Calculated properties

Si4Ge3C (Cm) / DFT-PBEsol / mean nearest-neighbour (NN) distance of germanium for a coordination number of 4: 2.359 angstrom / mean nearest-neighbour (NN) distance of carbon for a coordination number of 4: 2.044 angstrom
WCu5 (P6322), (10-10) face, 3.9 Å film / DFT-PBEsol / specific surface energy: 2.1 J m⁻²
hexagonal InGaO3 (P63/mmc) / DFT (LDA) / a: 3.293 angstrom / lattice parameter c: 11.92 angstrom / theoretical density: 6.898 g/cm^3 / mean NN distance: 1.971 angstrom / min. internuclear distance: 1.901 angstrom; vs observed: a = 3.31, c = 12.039 Å (diffraction)
TlInS2-II (R-3m), (11-20) surface, 7.7 Å film / DFT-PBE / VBM depth below vacuum: 5.5 eV
Si, (1 1 1) face, 6.3 Å film, hydrogen-capped / DFT-PBE / slab thickness between the outermost non-H nuclei: 3.882 angstrom / closest contact distance among atoms other than hydrogen: 2.358 angstrom
W2SSe3 (P3m1), Bi substituting for S, 1 in 4 / PBE+D3(BJ) (remark: doubtful: the moment doesn't fit the electron count, so bands are partly filled on this k-mesh) / calculated maximum gap around the Fermi energy: 0.712 eV / calculated energy gap between occupied and unoccupied states: 0.000 eV
K2ClBr (R-3m), (11-20) surface, 4.4 Å film / PET-MAD-S 1.6 (machine-learned potential) / specific surface energy: 0.3 J m⁻²
Ti2CoCuSb2 (R3m), (11-20) face, 6.3 Å film / DFT-PBEsol / specific surface energy: 1.2 J m⁻²